Simulation summary

Crystal	Symmetry	System	Functional	Remark	Result	experiment
HLiPr2Se3	Immm	-	v2-sregTM	-	net spin moment 0.57 μ_B/atom	-
AgCNS	C2/c	at 16 GPa	PBEsol	without LO-TO splitting	highest optical phonon frequency at Γ 2178 cm-1	AgCNS (C2/c) at ambient pressure: highest zone-centre phonon = 2150 cm⁻¹ (powder, Raman)
Ir2TiZn	P4/mmm	-	PBEsol	without LO-TO splitting	highest optical phonon frequency at Γ 240 cm-1	-
YGaV2O8	I-4	-	SevenNet-0 (machine-learned potential)	without LO-TO splitting	highest optical phonon frequency at Γ 797 cm-1	-
LuIn3GaN5	R3m	-	PBEsol	without LO-TO splitting	highest optical phonon frequency at Γ 654 cm-1	-
In2TaTi3	P4/mmm	at 10 GPa	r2SCAN+SOC	-	density of states within about 0.2 eV of the Fermi energy 0.591 states/eV per atom	-
HfOS2Zn	Cc	-	PBEsol	doubtful: the cell and its end members may not have kept one structure	mixing enthalpy with respect to R3c ZnHfO3 and R3c ZnHfS3 -5.951 meV/atom	-
V2B3	Cmcm	+2% biaxial strain in the (001) plane, other dimensions held	r2SCAN+D3(BJ)	-	density of states within about 0.2 eV of the Fermi energy 0.393 states/eV per atom; total energy per atom referenced to zero strain 14.72 meV/atom; direction-averaged in-plane stress σip (positive for tension) 13.81 GPa	-
Ag2AuTi	I4/mmm	-	PBEsol	-	density 11.66 g/cm3; mean nearest-neighbour (NN) spacing 2.846 Å; lattice parameter a 4.052 Å; unit cell dimension c 7.992 Å; average nearest-neighbor distance at the 12-coordinate Ti site 2.852 Å	-
BiCs2Li4Sb	Pmm2	-	r2SCAN+D4	-	average electron effective mass 0.22 m_e	-
GePtSi	Pmn21	-	MACE-MPA-0 (machine-learned potential)	-	Debye temperature from elastic constants 285.9 K	-
AgSn	Pmma	on the lattice of AgAl	PBEsol	-	computed band gap 0.00 eV	-